Calculated properties

Calculations on WTi3N4 [Cmm2] (on the lattice of WMo3N4) with GGA-PBEsol yield a nearest-neighbor distance averaged over all atoms of 2.138 Å and an avg. NN distance at the Ti site (6 neighbors) of 2.174 Å.
With DFT-LDA, we obtain for MgZn7Si4 [P-43m] a maximum zone-centre vibrational frequency of the computational cell of 376.0 cm-1 and an energy of mixing ΔE_mix (reference states: Mg2Si and Zn2Si, both in space group Fm-3m) of 7.009 meV/atom.
Calculations on Bi2S2Se [Immm] with optB88-vdW yield a hole effective mass (harmonic mean over directions) of 0.373 m_0.
With r²SCAN, we obtain for monoclinic La2Hf2O7 [#12] (remark: without LO-TO splitting) a highest Γ-point phonon frequency of 811 cm-1. In the lab, La2Hf2O7 (pyrochlore, Fd-3m) shows a highest zone-centre phonon of 755 cm⁻¹ (powder, highest Raman-active mode, F2g, Raman spectroscopy).
With optB86b-vdW, we obtain for tetragonal NiAg2In [#139] (in the AuAg2In lattice) (remark: doubtful) a mean Fermi velocity ⟨v_F⟩ of 7.276 10⁵ m/s.
With SevenNet-l3i5 (machine-learned potential), we obtain for rhombohedral LuCoH6 [#166] a VRH shear modulus G of 32.13 GPa, a VRH Young's modulus of 88.06 GPa, an elastic constant C11 of 186.9 GPa, an elastic constant C12 of 98.25 GPa, an elastic constant C13 of 77.53 GPa and an elastic constant C33 of 151.6 GPa.
Calculations on rhombohedral Mg2Cd2HgTe5 [#160] with AM05 yield a hole effective mass (harmonic mean over directions) of 0.197 m_0.
With r²SCAN, we obtain for TaZrCN [R3m] a basal-plane ρ_e-ph at room temperature of 17.49 μΩ cm, a phonon-limited resistivity along the c axis at room temperature of 29.28 μΩ cm, an electron-phonon coupling parameter of 0.713 and an electronic mean free path ℓ at room temperature of 4.781 nm.
Calculations on rhombohedral CsBrF2 [#166] with r²SCAN yield a hole effective mass (harmonic mean over directions) of 2.533 m_0.
With WC, we obtain for rock-salt InN [#225] a density of states within about 0.4 eV of the Fermi energy of 0.147 states/eV per atom.
Calculations on Ba2PtAu [Amm2] (at 3 GPa) with SevenNet-l3i5 (machine-learned potential) yield a lowest zone-center optical phonon frequency (negative if imaginary) of 45.55 cm-1.
Calculations on powellite (CaMoO4) with GW (G0W0 from HSE06) yield a calculated lowest direct band-gap energy E_dir of 5.902 eV. In experiments on it, the band gap is 3.79 eV (tetragonal scheelite, powder, UV-vis diffuse reflectance).